Simulation summary

| formula | symmetry | case | measured | method | result |
|---|---|---|---|---|---|
| Ti3Ni4Ge2Si2 | Immm, #71 | -1% (001) biaxial strain | - | r2SCAN | lattice constant a 3.693 Å; lattice constant b 6.270 Å; lattice constant c 12.36 Å; density 6.726 g/cm³; mean distance to the nearest neighbour 2.389 Å; shortest distance from Si to its first shell of neighbours 2.271 Å |
| UAs2O6 | P-3m1, #164 | - | - | MS0 | volume 12 Å³ per atom |
| anticotunnite Li2O | - | - | Li2O (Fm-3m): band gap 8.0 eV | WC | computed band gap 5.7 eV |
| MgTiCdGa | Pmmm, #47 | - | - | PBEsol | lowest optical phonon at the zone centre (negative if imaginary) 118.6 cm⁻¹ |